DFT results

HSE06 predicts that MnReAl10 in Imm2 has a volume of 14.4 Å³ per atom.
PBEsol predicts that CuRh3 in I4/mmm has an elastic Debye temperature of 448.7 K.
SCAN+rVV10 gives BaHfSe3 in R-3c a hole mass (harmonic mean over directions) of 0.242 m_e.
PBEsol predicts that GeSi3 in P-4m2 (+1.5% biaxial strain in the (001) plane) has a theoretical band gap of 0.24 eV.
PBEsol predicts that AlBAsSb in Pmm2 (-0.5% biaxial strain in the (001) plane) has a density of states within about 0.2 eV of the Fermi level of 0.088 states/eV per atom, an energy relative to the unstrained cell of 0.492 meV/atom and a mean in-plane stress, positive in tension of -0.710 GPa.
PBEsol gives Sr4Pt in P2/m (on the lattice of Ba4Pt) a theoretical band gap of 0.00 eV.
r2SCAN gives MoTa2W3 in Cmm2 a volume of 16.5 Å³ per atom.
PBEsol gives In2BN2P in Imm2 (remark: without LO-TO splitting) a highest zone-center phonon of 888 cm⁻¹.
r2SCAN predicts that Zr4Sn2CN in P-3m1 has a theoretical band gap of 0.00 eV.
HSE06 predicts that SrCa2F6 in P-31m has a theoretical smallest direct gap of 8.847 eV.
PBEsol+SOC gives CrMn2Pt in P4/mmm (remark: doubtful) a density of states within about 0.2 eV of the Fermi level of 0.890 states/eV per atom, a largest spin moment on one atom of 2.083 μB and a largest orbital moment on one atom, in size of 0.030 μB.
MACE-MPA-0+D3(BJ) (machine-learned potential) predicts that HfTi2S6 in C2/m has a highest zone-centre vibration of the computed cell of 359.6 cm⁻¹.
r2SCAN predicts that AgNiCu2 in Pmm2 has a formation energy of 0.15 eV per atom.
r2SCAN+rVV10 gives L12 Fe3Pt in Pm-3m (+1.2% biaxial strain in the (110) plane) a density of states within about 0.2 eV of the Fermi level of 0.753 states/eV per atom, a mean Fermi velocity of 3.525 10⁵ m/s, a spin polarisation near the Fermi level of -71.53 %, a largest spin moment on one atom of 3.085 μB, an energy relative to the unstrained cell of -3.842 meV/atom and a mean in-plane stress, positive in tension of -1.225 GPa. Measurements on unstrained Fe3Pt (Pm-3m) find an ordered moment of 2.7 μB (for Fe).
SCAN+rVV10 predicts that WC-type MoN in P-6m2 (+1.5% shear strain between [1-100] and [11-20]) has a density of states within about 0.2 eV of the Fermi level of 0.523 states/eV per atom, a mean Fermi velocity of 6.601 10⁵ m/s, an energy relative to the unstrained cell of 1.687 meV/atom and a shear stress of 3.499 GPa.
MACE-MPA-0 (machine-learned potential) gives Cu2GaAlTe4 in I-4 a volume of 28.3 Å³ per atom.